Calculations on Au1 Co1 Sn2 in #156 (+1% (0001) biaxial strain) with DFT (r2SCAN) (remark: doubtful: the average over energy may be far from the value at the Fermi level itself, and can even change the other way) yield a DOS within ~0.4 eV of E_F of 0.633 states/eV per atom.
Calculations on Fe2 Si5 in #123 with DFT (r2SCAN) yield a DOS within ~0.4 eV of E_F of 0.333 states/eV per atom.
With DFT (PBE), we obtain for Au2CuSn3 in P-3m1 (-0.75% uniaxial strain along [0001]) a DOS within ~0.4 eV of E_F of 0.341 states/eV per atom.
With vdW-DF-cx, we obtain for P2 Sr1 V1 in #64 a DOS within ~0.4 eV of E_F of 0.599 states/eV per atom.
With DFT (PBE), we obtain for CuAl2-type chromium diantimonide (ferromagnetic (100) sheets with alternating magnetization) a DOS within ~0.4 eV of E_F of 0.816 states/eV per atom, a maximum local spin moment of 1.850 μB and an energy difference ΔE relative to the ferromagnetically initialised solution of 88.89 meV per Cr atom. Measurements on CrSb2 (marcasite, Pnnm) find an ordered moment of 1.94 μB (for Cr, neutron diffraction).
Calculations on HfMoN2 in P-6 (+1% uniaxial strain along [0001]) with WC yield a DOS within ~0.4 eV of E_F of 0.199 states/eV per atom, an E_strain of 1.913 meV/atom and a tension-positive uniaxial stress of 5.135 GPa.
Calculations on ordered Si0.25Sn0.75Se2 in #65 (at 1 GPa) with DFT (PBEsol) (remark: doubtful) yield a DOS within ~0.4 eV of E_F of 0.445 states/eV per atom.
Calculations on aluminium tantalate in #187 with PBE+rVV10L (remark: doubtful) yield a DOS within ~0.4 eV of E_F of 0.679 states/eV per atom.